| compound | space group | system | method | remark | computed minimum direct band gap [eV] | measured |
|---|---|---|---|---|---|---|
| CaZnPH (11-20) | P6_3mc | t_film = 9.9 Å | HISS | - | 2.407 | - |
| AgOF (010) | C2/m | t_film = 7.2 Å | HISS | doubtful: the cells may be in different spin or electronic states, so their differences needn't come from the stated change | 1.295 | - |
| monoclinic Cu2SiS3 (010) | - | t_film = 5.5 Å | HSEsol | - | 1.018 | bulk Cu2SiS3 (Cc): band gap 2.56 eV (powder) |
| CsRbBr2F2 | I4mm | - | HISS | - | 4.555 | - |
| ThS2 (311) | Fm-3m | t_film = 11.9 Å | r²SCAN+rVV10 | - | 2.546 | - |
| Ba4PI5 | C2/m | - | HSE12s | - | 2.420 | - |
| SnZnSeTe | P63mc | sheet, 1 layer | sX-LDA | - | 2.214 | - |
| ordered Cd0.25Zn0.75Se0.5Te0.5 (11-20) | P3m1 | t_film = 6.3 Å | hybrid DFT (HSE06) | - | 2.769 | - |
| rock-salt NaH (001) | - | t_film = 14.3 Å | DFT (r2SCAN) | - | 4.448 | - |
| SnZnSe2 | P6_3mc | sheet, 2-layer-thick film | r²SCAN+D3(BJ) | - | 1.023 | - |
| B4P2AsSb (11-20) | R3m | t_film = 8.4 Å | hybrid DFT (HSE06) | - | 1.212 | - |
| Sr2Zr3O8 | C2/m | - | hybrid DFT (HSE06) | - | 5.771 | - |
| AgZnVO4 (100) | I-4 | t_film = 12.6 Å | hybrid DFT (HSE06) | - | 3.968 | - |
| KLuO2 | P63/mmc | (11-20) surface, 8.4 Å film | hybrid DFT (HSE06) | - | 2.920 | - |
| ordered In0.4Al0.6P | R3m | - | DFT (r2SCAN) | - | 2.067 | - |
| CdZn4S2Te3 | Cm | - | DFT (r2SCAN) | - | 1.431 | - |